DFT results

MACE-MPA-0 (machine-learned potential) run on monoclinic CsLa2NaTe4 [P2/m] finished: volume = 41.3 Å³ per atom
GGA-PBEsol run on TaAsO5 [P4/nmm], -1.2% uniaxial strain along [110] finished: static permittivity = 17.4
PET-OMat-S (machine-learned potential) run on tetragonal Li2Ta3 [I4/mmm] finished: volume = 17.9 Å³ per atom
GGA-PBEsol run on rhombohedral CoLaH6 [R-3m], -0.5% biaxial strain in the (0001) plane finished: energy relative to the unstrained cell = 0.291 meV/atom, mean in-plane stress, positive in tension = -0.900 GPa
DFT-LDA run on trigonal GaGeSb [P-3m1] finished: density of states within about 0.2 eV of the Fermi level = 0.070 states/eV per atom, shear modulus (Hill average) = 34.61 GPa, Young's modulus (Hill average) = 86.62 GPa, elastic constant C11 = 105.0 GPa, elastic constant C12 = 33.21 GPa, elastic constant C13 = 31.97 GPa
GGA-PBEsol run on V5Pt [Cmmm], on the lattice of Ta5Pt finished: lowest optical phonon at the zone centre (negative if imaginary) = 10.18 cm⁻¹
SOGGA run on rhombohedral Sc6TeS12 [R-3] finished: density of states within about 0.4 eV of the Fermi level = 0.191 states/eV per atom
PET-MAD-S 1.6 (machine-learned potential) run on tetragonal HfAsBi [P4/nmm] (remark: without LO-TO splitting) finished: top optical phonon = 191 cm⁻¹
DFT-LDA run on Ga2PSb [R3m] finished: volume = 23.6 Å³ per atom
r2SCAN meta-GGA run on orthorhombic Al2ZnNiIr2Ta3 [Amm2] finished: volume = 15.0 Å³ per atom
HSE06 hybrid DFT run on rock-salt InAs, -2% biaxial strain in the (001) plane finished: density of states within about 0.2 eV of the Fermi level = 0.470 states/eV per atom, mean Fermi velocity = 8.867 10⁵ m/s, energy relative to the unstrained cell = 9.750 meV/atom, mean in-plane stress, positive in tension = -3.435 GPa
r2SCAN meta-GGA run on tetragonal Rh3TaTi4 [P4/mmm], on the lattice of Ti4TaCu3 (remark: without LO-TO splitting) finished: top optical phonon = 290 cm⁻¹
r2SCAN meta-GGA run on orthorhombic HfPd5 [Cmmm], on the lattice of Pd5Zn finished: density of states within about 0.2 eV of the Fermi level = 0.398 states/eV per atom
GGA-PBEsol run on tetragonal Al2AsSb [P-4m2] finished: lowest optical phonon at the zone centre (negative if imaginary) = 73.66 cm⁻¹
HSE06 hybrid DFT run on hexagonal Ge2Si [P-62m] finished: calculated band gap = 0.00 eV
GGA-PBEsol run on tetragonal SrSiAs2 [I-42d] finished: elastic constant C13 = 31.25 GPa, elastic constant C33 = 46.61 GPa, elastic constant C44 = 17.66 GPa, Poisson's ratio (Hill average) = 0.321, longitudinal speed of sound in a polycrystal = 4.124 km/s, transverse speed of sound in a polycrystal = 2.117 km/s
r2SCAN meta-GGA run on monoclinic Zn4S2SeTe [Pm] finished: volume = 22.5 Å³ per atom
MACE-MPA-0 (machine-learned potential) run on 8H-ZnS [P63mc], -0.8% biaxial strain in the (11-20) plane finished: volume = 20.0 Å³ per atom [lab value: unstrained ZnS (8-layer polytype, P63mc): volume 19.71 Å³/atom (diffraction)]
r2SCAN meta-GGA run on RbScGeCl6 [P312], -2.25% biaxial strain in the (10-10) plane (remark: without LO-TO splitting) finished: top optical phonon = 307 cm⁻¹
r2SCAN meta-GGA run on monoclinic Cd3SSe2 [C2/m] finished: density = 6.596 g/cm³, mean distance to the nearest neighbour = 2.733 Å, lattice constant a = 20.64 Å, lattice constant b = 3.969 Å, lattice constant c = 6.871 Å, β of the conventional cell = 109.4 °
TASK run on trigonal GaB2NP2 [P3m1], on the lattice of GaB2NAs2 finished: calculated band gap = 1.15 eV
SCAN+rVV10 run on NiAs-type ScTe [P6_3/mmc] finished: density of states within about 0.2 eV of the Fermi level = 0.701 states/eV per atom, mean Fermi velocity = 3.677 10⁵ m/s
r2SCAN meta-GGA run on tetragonal Al2GaBN4 [I-42m], at 6 GPa finished: lattice constant a = 4.212 Å, lattice constant c = 8.237 Å, density = 4.330 g/cm³, mean distance to the nearest neighbour = 1.712 Å, shortest distance from B to its first shell of neighbours = 1.605 Å, longest distance from B to its first shell of neighbours = 1.605 Å
HSE06+BSE run on cubic PbTiSr2O6 [Fm-3m] finished: refractive index at 589 nm with excitons = 2.318